## BaAlSiH [P3m1]
rev-vdW-DF2 results
V/N: 21 Å^3/atom

## BeZnS$_2$ [P-4m2]
DFT (PBE) results
remark: doubtful
effective mass of electrons: 0.43 m₀

## CsCl-type ScCd
PBE+rVV10L results
DOS near E$_F$ (about ±0.2 eV): 1.067 states/eV per atom
average electron speed at the Fermi level: 3.291 10⁵ m/s
unscreened plasma energy averaged over polarisation directions: 4.117 eV
ρ × λ (directional average): 11.51 10⁻¹⁶ Ω m²

## zinc-blende GaSb [F-43m], at 1 GPa
DFT (PBEsol) results
remark: without LO-TO splitting
top zone-centre optical mode: 227 1/cm
observed: GaSb (F-43m): highest zone-centre phonon 226 cm⁻¹ (by Raman scattering, on a bulk sample)

## K$_4$ZnAs$_2$ [R-3m], +2% biaxial strain in the (0001) plane, other dimensions held
DFT (PBEsol) results
E(ε) − E(0): 3.109 meV atom⁻¹
avg. in-plane stress (+ = tension): 0.718 GPa

## TiNbC$_2$ [R-3m]
PET-OMat-S (machine-learned potential) results
V/N: 11 Å^3/atom

## RhCuAl$_2$ [P4/mmm]
DFT (LDA) results
remark: without LO-TO splitting
top zone-centre optical mode: 378 1/cm

## K$_4$H$_3$Br [Pm-3m]
DFT (PBE) results
isotropic shear modulus μ (Hill approximation): 9.03 GPa
E$_{Hill}$: 22.20 GPa
highest zone-center phonon frequency of the computed cell: 486.5 1/cm
ΔE$_{mix}$ vs. Fm-3m KBr and Fm-3m KH: 67.24 meV atom⁻¹
ν$_{VRH}$: 0.229
longitudinal wave velocity of the polycrystalline aggregate: 3.888 km s⁻¹

## La$_4$P$_3$Se [Pm-3m]
PET-OMAD-S (machine-learned potential) results
V/N: 27 Å^3/atom

## LuBS$_3$ [R-3c]
DFT (LDA) results
calculated minimum direct energy gap: 2.217 eV

## CaCu$_5$ [P6/mmm], on the lattice of CaPd5
DFT (r2SCAN) results
DOS near E$_F$ (about ±0.2 eV): 0.400 states/eV per atom
unscreened plasma energy averaged over polarisation directions: 6.324 eV
in-plane Drude plasma frequency: 5.288 eV
free-carrier plasma energy in the c direction: 8.003 eV
ρ × λ (directional average): 10.68 10⁻¹⁶ Ω m²
resistivity–mean free path product in the basal plane: 13.99 10⁻¹⁶ Ω m²

## BeAu [Pm-3m]
DFT (PBEsol) results
mass per unit volume: 13.63 g cm⁻³
mean nearest-neighbour distance: 2.536 Å
unit cell dimension a: 2.928 Å
⟨d⟩ from the Au site to its 8 NNs: 2.536 Å